Within optPBE-vdW, the (001) surface of Ba2AuO4 (I4/mmm) (19.3 Å film) is found to have a density of states within about 0.2 eV of the Fermi level of 0.130 states/eV per atom.
Within HSE, In substituting for B (next to 1 F and 3 O) in BiB2O4F (P32) (1 in 6) is found to have a theoretical widest gap near the Fermi level of 4.626 eV and a theoretical gap between filled and empty levels of 4.626 eV. Experimentally, undoped BiB2O4F (P32) has a band gap of 4.43 eV (powder, 295 K, UV-Vis diffuse reflectance).
The (001) face of HoAgTe2 (P-421m) (9.3 Å thin film) was studied in GGA-PBEsol, where its density of states within about 0.2 eV of the Fermi level equals 1.435 states/eV per atom, its spin polarisation near the Fermi level equals -68.64 % and its largest spin moment on one atom equals 3.679 μB.
Within SevenNet-0 (machine-learned potential), a neutral vacancy on the C sublattice (3-fold site) in K3CuC4N4 (R3c) (48-atom supercell, referenced to the pure elements) is found to have a defect formation energy of 3.6 eV.
Within GGA-PBEsol, WRu12 (Im-3) is found to have a density of states within about 0.4 eV of the Fermi level of 1.111 states/eV per atom, a shear modulus (Hill average) of 86.78 GPa, a Young's modulus (Hill average) of 238.5 GPa, an elastic constant C11 of 524.6 GPa, an elastic constant C12 of 211.3 GPa and an elastic constant C44 of 57.14 GPa.
Within GGA-PBEsol, Zr3TiCo4Ni4Zn4 (I-42m) is found to have an energy of formation of -0.4 eV per atom.
Within GGA-PBEsol, the (10-11) face of Co7Pt6 (R-3m) (4.0 Å thin film) is found to have a net moment of 1.2 μB per atom.
Within HSE, a neutral vacancy on the O sublattice (site 2 of 5) in zinc oxide (P3m1) (30-atom cell, O-rich growth conditions) (remark: doubtful: it includes the strain energy of another functional's geometry) is found to have a defect formation energy of 4.0 eV.
Within GGA-PBEsol, Sc substituting for Sr in infinite-layer SrCuO2 (P4/mmm) (1 in 8) is found to have a substitution energy of -1.6 eV.
Within r2SCAN+D4, Mg3CdCu6Ga2 (P3m1) (remark: doubtful: it includes the strain energy of another functional's geometry) is found to have an energy of mixing from Mg2Cu3Ga and Cd2Cu3Ga in the P63/mmc structure of -6.681 meV/atom.
Within WC, Ge4P5N3 (R3) is found to have a density of states within about 0.4 eV of the Fermi level of 0.220 states/eV per atom.
A (001)-oriented film of PdIn (roughly 10 Å in thickness, outermost In sites occupied by Al) was studied in HSE, where its theoretical band gap equals 0.0 eV.
Within vdW-DF, the (110) face of L10 VRh (3.8 Å thin film) is found to have a theoretical band gap of 0.0 eV.
Within GGA-PBEsol, the (010) face of TaPt (Cmcm) (10.4 Å thin film) is found to have a work function of 4.1 eV.
A free-standing 2D crystal of CaZnAsCl was studied in r²SCAN, where its ionization potential equals 5.1 eV.
Co2Os2Ga (Cm) was studied in GGA-PBEsol, where its volume equals 12 Å³ per atom.
Within HSE, NbWMo (I4mm) (remark: doubtful: it includes the strain energy of another functional's geometry) is found to have an energy of formation of -0.1 eV per atom.
The (100) face of YTiNbIr2 (I-4m2) (8.6 Å thin film) was studied in MS-PBEl, where its theoretical band gap equals 0.0 eV.
Within r2SCAN+D3(BJ)-ATM, the (100) face of Cs2RbNbOF5 (I4mm) (9.9 Å thin film) is found to have a surface energy of 0.4 J/m².
Within HSE12, InRhF6 (C2/m) (remark: doubtful) is found to have a hole mass (harmonic mean over directions) of 7.705 m_e.
Within DFT-LDA, the (010) surface of TiNiCu2 (P21/m) (7.5 Å film) (remark: doubtful: it includes the strain energy of another functional's geometry) is found to have a surface energy of 2.2 J/m².
The (100) face of Hf2PdGe2 (P4/mbm) (9.8 Å thin film) was studied in r²SCAN, where its surface energy equals 1.9 J/m².
Within r²SCAN, Rh-site Ru in Y2Ir3Rh (R-3m) (on 1 of 4 sublattice sites) is found to have a lattice constant a of 5.336 Å, a lattice constant c of 13.02 Å, a mean distance from the doped site to its 6 nearest neighbours of 2.644 Å and a change in volume per atom of 0.063 %.
BaSn2O3 (C2) was studied in r²SCAN, where its theoretical widest gap near the Fermi level equals 2.057 eV and its theoretical gap between filled and empty levels equals 2.057 eV.